Simulation summary

Compound  Space group  Theory  Result  experiment
CCuNO  #63  r2SCAN+rVV10  magnetic moment 0.0 μB/atom  -
ClCu  #87  HSE06  calculated least direct gap 3.89 eV  ClCu (F-43m): band gap 3.4 eV